Calculated properties

According to DFT-r2SCAN, tetragonal AgAl3As2Te2 in No. 115 has a minimum site-exchange energy of two unlike atoms of 0.95 eV.
According to a calculation of effective masses (r²SCAN on HSE06's structure, without spin-orbit coupling), orthorhombic InAl2N3 in No. 36 has a separation ΔE between the top valence band and the next lower band at the hole band edge of 0.07 eV.
At the DFT-r2SCAN level, beta-Sn2P2O7 in No. 2 shows an elongation ratio of the Wulff shape of 1.436, a flatness of the equilibrium crystal shape of 1.11, an area fraction of the dominant facet family in the Wulff shape of 25 %, an average surface energy γ_avg of the Wulff particle of 0.39 J/m², a formation energy of a 5-nanometer particle of -2.010 eV per atom and a sphericity (Wulff construction) of 0.89.
At the DFT-HSE06 level, Ca2Mn3O8 in C2/m shows a calculated smallest direct gap of 3.57 eV.
According to the study of a defect in DD-RSH-CAM (with r²SCAN's lattice and size correction), the V_Mg defect in orthorhombic Mg2ZnSeS2 in No. 36 has a donor level below the CBM (DD-RSH-CAM) of 3.03 eV, an E_A − E_VBM of the defect (DD-RSH-CAM) of 1.94 eV and a DD-RSH-CAM energy separation between the deepest defect level and the nearer of the VBM and CBM of 2.14 eV.
According to HSEsol, triclinic Ag8Cd15Ga8SnS32 in No. 1 has a heat of formation of -0.68 eV per atom.
According to DFT-r2SCAN, cubic HfNi12Ga3 in No. 229 (elements: metals) has a minimum site-exchange energy of two unlike atoms of 0.04 eV.
At the r²SCAN+rVV10 level, orthorhombic CuHgInTe3 in No. 21 shows a volume per atom of 31.4 A^3/atom.
According to DFT-r2SCAN, rhombohedral Sc4GeTe4 in No. 166 has a magnetization M of 0.00 Bohr magnetons per atom.
At the DFT-HSE06 level, triclinic SrGa2(SeO3)4 in No. 2 (treated as non-magnetic) shows a calculated smallest direct gap of 5.84 eV and a density of 4.61 g/cc.
At the DFT-r2SCAN level, Sc2Mg3Tl3 in Pmmm shows a modulus of rigidity of 31 GPa and a Young's modulus of 79 GPa.
At the DFT-r2SCAN level, tetragonal CaCu2Ge2 in No. 139 shows a bulk modulus B_0 of 88 GPa.
According to DFT-r2SCAN, orthorhombic La4Ni3Ge in No. 25 has a volume per atom of 23.6 A^3/atom.
In experiments on BaCu2S2 (Pnma), the volume is 19.51 Å³/atom (diffraction). According to HSE06+D3, alpha-BaCu2S2 has a volume per atom of 18.4 A^3/atom.
According to DFT-r2SCAN, the V_O× defect in orthorhombic Ag2GeO3 in No. 19 has a change in total supercell magnetisation on introducing a vacancy of 0.00 μ_B.
At the DFT-r2SCAN level, tetragonal ThCu2Ga2 in No. 129 shows a contribution of {001} to the surface area of the equilibrium crystal shape (ECS) of 1.1 %.
At the r²SCAN, against HSE06's band edges level, Cd on Ga's site in GaTaO4 in Pnc2 shows an acceptor charge transition level referenced to the VBM of 1.14 eV and a depth of the defect's deepest level from the nearer band edge of 1.14 eV.
According to r²SCAN+rVV10, monoclinic Sc2Ge2O7 in No. 11 has a bulk modulus B_0 of 116 GPa.
According to derived from HSE06, and from the study of doping limits (r²SCAN+rVV10, against HSE06's band edges), monoclinic MgSb2Se4 in No. 12 has a doping-limit window width of 0.71 eV.
At the DFT-r2SCAN level, monoclinic Mo3MnB4 in No. 6 shows a magnetization M of 0.00 Bohr magnetons per atom.
At the DFT-r2SCAN level, LiNi3O4 in P-1 shows a modulus of rigidity of 88 GPa and a Young's modulus of 225 GPa.
At the r²SCAN+rVV10 level, Co2NbSe2 in Pnma shows a largest local moment of 1.17 μ_B, a magnetization of 0.00 T, a magnitude of the spin polarization at the Fermi level of 0.00 % and an energy advantage of parallel spin alignment over the best alternative arrangement of -19 meV per magnetic atom.
At the DFT-r2SCAN level, tetragonal Ba2CuWO6 in No. 139 shows an elongation ratio of the Wulff shape of 1, a flatness of the equilibrium crystal shape of 1.06, an area fraction of the dominant facet family in the Wulff shape of 58 %, an average surface energy γ_avg of the Wulff particle of 0.856 J/m², a formation energy of a 5-nanometer particle of -2.408 eV per atom and a sphericity (Wulff construction) of 0.91.
At the r²SCAN+D4 level, orthorhombic Ho2Te5 in No. 63 shows an elongation ratio of the Wulff shape of 1.01, a flatness of the equilibrium crystal shape of 2.75, an area fraction of the dominant facet family in the Wulff shape of 57 %, an average surface energy γ_avg of the Wulff particle of 0.29 J/m², a formation energy of a 5-nanometer particle of -1.095 eV per atom and a sphericity (Wulff construction) of 0.77.
When Mn2Sb (P4/nmm) is measured, the ordered moment is 3.87 μB (Cu2Sb type, for Mn, Mn II site) and the saturation magnetisation is 0.29 T (tetragonal Fe2As type, 298 K). At the DFT-r2SCAN level, tetragonal Mn2Sb (remark: the magnetic order is undecided) shows a largest local moment of 4.24 μ_B, a magnetization of 0.18 T, a magnitude of the spin polarization at the Fermi level of 52 % and an energy advantage of parallel spin alignment over the best alternative arrangement of -70 meV per magnetic atom.
According to DFT (LDA), a (013)-oriented surface of orthorhombic HfPtSi in No. 62 has a WF of 4.58 eV.
At the r²SCAN+rVV10 level, Cu8Al3 in C2/m shows a volume per atom of 12.0 A^3/atom.
At the RPBE level, a (110)-oriented surface of cubic MgAg2In in No. 225 (remark: on (110), next to Ag, In and Mg) shows a dissociative adsorption barrier of gas-phase N2 (RPBE) of 4.45 eV, a final-state energy E_FS for N2 dissociation (adjacent fragments, RPBE) of 3.13 eV and a RPBE transition-state energy for N2 dissociation of 4.455 eV.
According to r²SCAN+rVV10, the V_Hf× defect in monoclinic Ba2Ag2HfSe5 in No. 12 has a change in total supercell magnetisation on introducing a vacancy of 0.00 μ_B.
At the optB88-vdW level, hexagonal VSe2 in No. 194 shows an E_exf per unit area of 25.94 meV/Å².
According to DFT-HSE06, CaCrO3 in Pnma has a heat of formation of -2.43 eV per atom.
At the r²SCAN+rVV10 level, Sc3Se in Cmcm shows a heat of formation of -0.92 eV per atom.